Calculated properties

r²SCAN+D4 gives monoclinic Lu2SbS3Br3 (space group No. 11) a formation energy of -1.6 eV/atom.
r²SCAN+U gives monoclinic FeCO3 (space group No. 15) a maximal altermagnetic spin-splitting energy of 0.11 eV, an average altermagnetic spin splitting of 0.025 eV and an energy of the lowest non-altermagnetic order relative to the lowest altermagnetic order of 2.2 meV per magnetic atom.
r2SCAN meta-GGA predicts that rhombohedral Al2PbAs2S (space group No. 160) has a formation energy of -0.6 eV/atom.
r2SCAN meta-GGA gives BaGa4 (space group I4/mmm) a bulk modulus K of 54 GPa.
r2SCAN meta-GGA gives orthorhombic Bi2O3 (space group No. 33) a formation energy of -1.2 eV/atom. Experimentally, Bi2O3 (P21/c) has a formation enthalpy of -1.196 eV/atom (298 K).
r2SCAN meta-GGA predicts that tetragonal NaCo2GaSe4 (space group No. 121) has a V/N of 24 Å³/atom.
r²SCAN+rVV10 gives OsTa2S2 (space group I4/mmm) a net magnetic moment μ of 0.0 μ_B/atom.
r²SCAN+rVV10 gives rhombohedral TiHCl (space group No. 166) a formation energy of -1.2 eV/atom.
r2SCAN meta-GGA predicts that trigonal AgI (space group No. 150) has a V/N of 33 Å³/atom. As measured, AgI (P6mm) has a volume of 34.45 Å³/atom (diffraction).
a learned potential, on a structure that the potential relaxed and DFT didn't predicts that monoclinic Na3Li5Si8O20 (space group No. 3) has an equilibrium volume V_0 from ML force field relaxation only (no DFT relaxation) of 11.51 Å³/atom, an energy of formation ΔE_f from a machine-learned interatomic potential at the geometry optimized with that potential rather than DFT of -2.882 eV/atom and a MLIP energy above competing phases (MLIP-relaxed structure, no DFT relaxation) of 58 meV atom⁻¹.
HSEsol predicts that hexagonal RbTaS3 (space group No. 194) has a formation energy of -1.2 eV/atom.
r²SCAN+U+rVV10 predicts that orthorhombic WNF3 (space group No. 36) (no spin) has a V/N of 13 Å³/atom.
DFT (PBE) predicts that B20 RhGe has a net magnetic moment μ of 0.0 μ_B/atom.
r²SCAN+rVV10 predicts that Cs3As11 (space group P1) (no spin) has a V/N of 34 Å³/atom. In experiments on Cs3As11 (C2/c), the volume is 34.78 Å³/atom (diffraction).
r²SCAN+rVV10 predicts that rhombohedral TlSBr7 (space group No. 160) has a formation energy of -0.2 eV/atom.
r²SCAN+U predicts that triclinic Mn2RuSbO6 (space group No. 1) has a V/N of 12 Å³/atom.
r²SCAN+rVV10 gives trigonal KFe2F6 (space group No. 162) a V/N of 15 Å³/atom.
DFT (PBE) predicts that chalcopyrite MnGeAs2 has a maximum magnetic moment on an individual atom of 3.72 Bohr magnetons, a magnetic polarization J of 0.00 T and an energy by which FM order is favored over the best competing order of -173 meV per magnetic atom.
HSE06 hybrid DFT predicts that Rb2PdS6 (space group P42/m) has a calculated minimum vertical gap between the valence and conduction bands of 2.32 eV.
r2SCAN meta-GGA predicts that trigonal LiNbN2 (space group No. 164) has a net magnetic moment μ of 0.0 μ_B/atom.
r²SCAN+rVV10 gives tetragonal K2PdI6 (space group No. 139) a V/N of 37 Å³/atom.
PBE force theorem gives tetragonal FeGeP2 (space group No. 122) (transition: Néel) a θ_CW (magnetic force theorem) of -608 K, an energy width of the spin-wave dispersion within the force-theorem approach of 214 meV and a spin-wave velocity (magnetic force theorem) of 81.7 km/s.
r2SCAN meta-GGA predicts that cubic Mg3Zr5Rh2Cd2 (space group No. 216) has a formation energy of -0.4 eV/atom.
r2SCAN meta-GGA predicts that LuTaC2 (space group R-3m) has a calculated bandgap of 0.0 eV.